Calculated properties

At the revTPSS level, B1 hafnium nitride shows a density of states within about 0.4 eV of the Fermi level of 0.296 states/eV per atom. In experiments on Co (cubic close-packed (fcc), nanocrystalline, Fm-3m), the ordered moment is 1.8 μB (film, 21.6 nm, for Co, 300 K, SQUID magnetometry). At the DFT (r2SCAN) level, face-centered cubic cobalt shows a density of states within about 0.4 eV of the Fermi level of 0.736 states/eV per atom, a spin polarisation near the Fermi level of -65.40 % and a largest spin moment on one atom of 1.944 μB. According to DFT (PBEsol), orthorhombic Nb2AsP (Imm2, #44) has a density of states within about 0.4 eV of the Fermi level of 0.298 states/eV per atom. At the DFT-LDA level, monoclinic MnSTe (P2/m, #10) shows a density of states within about 0.4 eV of the Fermi level of 0.575 states/eV per atom, a spin polarisation near the Fermi level of -25.95 % and a largest spin moment on one atom of 2.649 μB. According to DFT-LDA, orthorhombic BaCaZrNbO6 (Amm2, #38) (periodic 2/2 multilayer) has a density of states within about 0.4 eV of the Fermi level of 0.143 states/eV per atom. According to DFT (PBEsol), Ta2Nb2AsP3 (Cm) (1 + 1 superlattice) has a density of states within about 0.4 eV of the Fermi level of 0.238 states/eV per atom. Experimentally, MnCoSi (TiNiSi type, Pnma) has an ordered moment of 3 μB (for Mn, approximate). At the DFT-LDA level, hexagonal MnCoSi (P6_3/mmc, #194) shows a density of states within about 0.4 eV of the Fermi level of 0.888 states/eV per atom, a spin polarisation near the Fermi level of -18.89 % and a largest spin moment on one atom of 1.895 μB. According to r2SCAN+rVV10, Hf2Zr2NbVN6 (P3m1) (1 + 1 superlattice) (remark: not the ground state) has a density of states within about 0.4 eV of the Fermi level of 0.444 states/eV per atom and a largest spin moment on one atom of 0.000 μB. At the AM05 level, ZrTaSi2 (Pmn21) shows a density of states within about 0.4 eV of the Fermi level of 0.449 states/eV per atom. When Ir (Fm-3m) is measured, the product of resistivity and mean free path is 3.8 10⁻¹⁶ Ω m² (film, 295 K, by Fuchs' model, Fuchs-Sondheimer fit of resistivity against thickness). At the DFT (r2SCAN) level, fcc iridium (Fm-3m, #225) shows a density of states within about 0.4 eV of the Fermi level of 0.913 states/eV per atom, a Drude plasma energy (mean over directions) of 10.69 eV and a resistivity times mean free path, ρλ (mean over directions) of 3.747 10⁻¹⁶ Ω m². At the DFT (r2SCAN) level, monoclinic PtRuNi2Ge4 (Pm, #6) shows a density of states within about 0.4 eV of the Fermi level of 0.409 states/eV per atom. According to DFT (PBEsol), monoclinic Sc2TaVAl2As2 (Pm, #6) (periodic 2/2 multilayer) has a density of states within about 0.4 eV of the Fermi level of 0.487 states/eV per atom. According to DFT (PBEsol), Ti2InN MAX phase has a density of states within about 0.4 eV of the Fermi level of 0.520 states/eV per atom. At the SCAN level, PdNiSiGe (Pm) (1 + 1 superlattice) shows a density of states within about 0.4 eV of the Fermi level of 0.288 states/eV per atom. At the DFT (r2SCAN) level, rhombohedral SnSi (R-3m, #166) shows a density of states within about 0.4 eV of the Fermi level of 0.182 states/eV per atom. At the RPBE level, tetragonal NiAgCu2 (I4/mmm, #139) shows a density of states within about 0.4 eV of the Fermi level of 0.540 states/eV per atom. At the DFT (PBE) level, tetragonal VCoCuAl (P4mm, #99) shows a density of states within about 0.4 eV of the Fermi level of 0.845 states/eV per atom, a spin polarisation near the Fermi level of -1.93 % and a largest spin moment on one atom of 0.548 μB. At the SCAN level, orthorhombic PdAuBi8 (C222, #21) shows a density of states within about 0.4 eV of the Fermi level of 0.525 states/eV per atom. At the DFT (PBE) level, trigonal copper gallium oxide (CuGaO2) (P3m1, #156) (remark: doubtful) shows a density of states within about 0.4 eV of the Fermi level of 0.339 states/eV per atom. At the DFT (r2SCAN) level, orthorhombic ZrTaMo (Cmmm, #65) (periodic 1/1 multilayer) shows a density of states within about 0.4 eV of the Fermi level of 1.084 states/eV per atom. At the rev-vdW-DF2 level, monoclinic HfZrTaNbSe8 (Pm, #6) (periodic 2/2 multilayer) shows a density of states within about 0.4 eV of the Fermi level of 0.436 states/eV per atom. At the DFT (PBE) level, MnFeCo2Pd2Ni2 (Pmmm) (2 + 2 superlattice) shows a density of states within about 0.4 eV of the Fermi level of 0.954 states/eV per atom, a spin polarisation near the Fermi level of -24.95 % and a largest spin moment on one atom of 3.132 μB. According to DFT (r2SCAN), orthorhombic BaCaNb2O6 (Amm2, #38) (remark: doubtful) has a density of states within about 0.4 eV of the Fermi level of 0.251 states/eV per atom. According to DFT-LDA, orthorhombic Fe2PdPtNi4 (Pmm2, #25) (periodic 1/1 multilayer) has a density of states within about 0.4 eV of the Fermi level of 0.963 states/eV per atom, a spin polarisation near the Fermi level of -56.18 % and a largest spin moment on one atom of 2.942 μB. At the AM05 level, trigonal Y2Ag2MgSn (P3m1, #156) (periodic 1/1 multilayer) shows a density of states within about 0.4 eV of the Fermi level of 0.688 states/eV per atom. At the DFT (r2SCAN) level, orthorhombic PdPtCd4Zn2 (Pmm2, #25) (periodic 1/1 multilayer) shows a density of states within about 0.4 eV of the Fermi level of 0.312 states/eV per atom. At the DFT (PBE) level, tetragonal CuNi (P4/mmm, #123) (periodic 3/3 multilayer) shows a density of states within about 0.4 eV of the Fermi level of 0.941 states/eV per atom, a spin polarisation near the Fermi level of -48.48 %, a largest spin moment on one atom of 0.607 μB, a Drude plasma energy (mean over directions) of 5.778 eV, a Drude plasma energy (in the basal plane) of 5.848 eV and a Drude plasma energy (along c) of 5.635 eV. According to DFT (r2SCAN), hexagonal ScAu3 (P6_3/mmc, #194) has a density of states within about 0.4 eV of the Fermi level of 0.475 states/eV per atom. According to PBE+D3(BJ), monoclinic PbSiSnGe (Pm, #6) (periodic 1/1 multilayer) has a density of states within about 0.4 eV of the Fermi level of 0.201 states/eV per atom. According to DFT (PBE), trigonal TaNbCN (P3m1, #156) (periodic 2/2 multilayer) has a density of states within about 0.4 eV of the Fermi level of 0.377 states/eV per atom. At the MS2 level, orthorhombic Ti2CoRuPt2Cu2 (Pmmm, #47) (periodic 1/1 multilayer) (remark: doubtful) shows a density of states within about 0.4 eV of the Fermi level of 0.387 states/eV per atom and a spin polarisation near the Fermi level of -31.64 %. According to DFT (r2SCAN), Ti2TaNbRu4 (P4/mmm) (1 + 1 superlattice) has a density of states within about 0.4 eV of the Fermi level of 0.628 states/eV per atom.